* GaAlB2P4 (Amm2), lattice fixed to that of GaAlB2As4: HISS+SOC calculated E_gap 2.0 eV
* CuPt2Si (C2/m): DFT (PBEsol) E_f -0.5 eV per atom
* Ga2Al2B3P7 (I-4m2): PET-OMAD-S (machine-learned potential) compression modulus 109 GPa
* γ-silicon nitride, shear strain of +1.8% between the [001] and [110] directions: hybrid DFT (HSE06) calculated lowest direct bandgap 4.582 eV; vs expt.: unstrained Si3N4 (cubic spinel, Fd-3m): band gap 4.8 eV (powder, soft X-ray absorption and emission spectroscopy)
* Co2NbSi2 (I4/mmm), (100)-plane biaxial strain: +1.6%: hybrid DFT (HSE06) density of states within about 0.2 eV of the Fermi energy 0.341 states/eV per atom, E_strain 8.332 meV atom⁻¹, mean in-plane stress σ∥ (positive = tensile) 6.464 GPa
* MgCd3SeTe3 (P3m1): HSEsol electron band mass 0.14 m0
* KSbS2 (C2/c): r²SCAN+rVV10 (remark: doubtful: it includes the strain energy of another functional's geometry) E_f -0.9 eV per atom
* TaNi5 (Cmmm): DFT (r2SCAN) (remark: without LO-TO splitting) highest Γ-point phonon frequency 275 1/cm